Calculated properties

When unstrained Sr3Ti2O7 (I4/mmm) is measured, the volume is 12.92 Å³/atom (diffraction). With PBEsol, we obtain for Ruddlesden–Popper Sr₃Ti₂O₇ (I4/mmm, no. 139) (-1.5% biaxial strain in the (110) plane) a volume of 12.5 Å³/atom.
With PBEsol, we obtain for orthorhombic Pd₃Ag₂Sn (Cmmm, no. 65) a volume of 16.1 Å³/atom.
Experiment gives unstrained Nb5Si3 (I4/mcm) a volume of 16.03 Å³/atom (diffraction). Calculations on tetragonal Nb₅Si₃ (I4/mcm, no. 140) (-3.6% biaxial strain in the (110) plane) with PBEsol yield a volume of 15.1 Å³/atom.
With r²SCAN, we obtain for orthorhombic Cs₄AuH₃ (Fmmm, no. 69) (Fmmm order) a volume of 37.0 Å³/atom.
As measured, LaNiO3 (R-3c) has a volume of 11.25 Å³/atom (diffraction). With PBEsol, we obtain for orthorhombic LaNiO₃ (Imma, no. 74) a volume of 10.9 Å³/atom.
Calculations on hexagonal Hf₃PdCoAuAl₃ (P6̄, no. 174) with PET-OMat-S (machine-learned potential) yield a volume of 17.2 Å³/atom.
Calculations on trigonal NbW₃S₃Se₅ (P3m1, no. 156) with GFN1-xTB (tight binding) yield a volume of 17.8 Å³/atom.
Calculations on tetragonal Ag₂CuAl (P4/mmm, no. 123) with SCAN+rVV10 yield a volume of 14.8 Å³/atom.
With PBEsol, we obtain for monoclinic Rb₂AgTlF₆ (C2/m, no. 12) (+1% uniaxial strain along [100]) a volume of 18.0 Å³/atom.
Calculations on orthorhombic BaNiPb₂ (Cmcm, no. 63) (+1% uniaxial strain along [100]) with HSE06 yield a volume of 28.3 Å³/atom.
With PET-OMAD-S (machine-learned potential), we obtain for Cd3Hg2S5 (Imm2) a volume of 25.0 Å³/atom.
In the lab, MgV2O4 (Fd-3m) at ambient pressure shows a volume of 10.66 Å³/atom (diffraction). With r²SCAN, we obtain for tetragonal MgV₂O₄ (I4₁/amd, no. 141) (at 10 GPa) a volume of 10.0 Å³/atom.
With r²SCAN, we obtain for HgSb2SeSCl2 (Cm) (-1% biaxial strain in the (100) plane) a volume of 28.7 Å³/atom.
With BEEF-vdW, we obtain for In3GaPAs3 (Cm) (-2% biaxial strain in the (001) plane) a volume of 27.1 Å³/atom.
When Pb2SiS4 (P21/c) is measured, the volume is 24.43 Å³/atom (diffraction). Calculations on Pb2SiS4 (P21/m) with r²SCAN yield a volume of 24.9 Å³/atom.
With PBEsol, we obtain for trigonal BaMnWO₆ (P312, no. 149) a volume of 14.2 Å³/atom.
With PBEsol, we obtain for tetragonal La₂Ni₄GeSb₃ (P4̄m2, no. 115) a volume of 18.9 Å³/atom.
Experimentally, C6H14O5 (C2) at ambient pressure has a volume of 7.92 Å³/atom (296 K, diffraction). With r2SCAN+D3(BJ), we obtain for monoclinic C₆H₁₄O₅ (C2, no. 5) (at 3 GPa) a volume of 6.7 Å³/atom.
With r²SCAN, we obtain for trigonal PbMn₂F₆ (P3̄1m, no. 162) (spins ferromagnetic) a volume of 15.4 Å³/atom.
As measured, unstrained SiC (8-layer polytype, P63mc) has a volume of 10.34 Å³/atom (diffraction). With PBEsol, we obtain for 8H-SiC (-0.8% biaxial strain in the (11-20) plane) a volume of 10.3 Å³/atom.
Calculations on trigonal Sc₂C (P3̄m1, no. 164) (at 8 GPa) with PBEsol yield a volume of 16.0 Å³/atom.
Calculations on monoclinic CaMg₃Ge₈O₂₀ (Pm, no. 6) with PBEsol yield a volume of 10.3 Å³/atom.
Calculations on rhombohedral Zn₅Hg₂Se₇ (R3m, no. 160) with Stillinger-Weber (force field) yield a volume of 24.2 Å³/atom.
Calculations on Nb8Ru3Cu5 (P4mm) with HSE06 yield a volume of 15.3 Å³/atom.
With PBEsol, we obtain for CrSbS2 (C2/m) (remark: doubtful: it relaxed to a cell whose proportions differ from the given one's by over 8%) a volume of 20.1 Å³/atom.
Calculations on W2Pb2S5Se3 (P3m1) (at 2 GPa) with rev-vdW-DF2 (remark: doubtful: this method may have relaxed the cell to another structure than the given one) yield a volume of 20.7 Å³/atom.
With HSE06+D3(BJ), we obtain for Sn4Ta4TeSe3 (I4mm) (+1% biaxial strain in the (001) plane) a volume of 21.8 Å³/atom.
Calculations on trigonal GaAlSb₂ (P3m1, no. 156) with r²SCAN yield a volume of 29.1 Å³/atom.
Calculations on In4Te2SeS (R3m) (+1.5% biaxial strain in the (0001) plane) with PET-OMat-S+D3(BJ) (machine-learned potential) yield a volume of 31.9 Å³/atom.
With MACE-MPA-0 (machine-learned potential), we obtain for SrHOBr (P63mc) a volume of 20.8 Å³/atom.
With r2SCAN+SOC, we obtain for orthorhombic Hf₂MoC₂N (Imm2, no. 44) a volume of 11.5 Å³/atom.
Calculations on cubic MnPt₁₅ (Pm3̄m, no. 221) with vdW-DF2 yield a volume of 17.4 Å³/atom.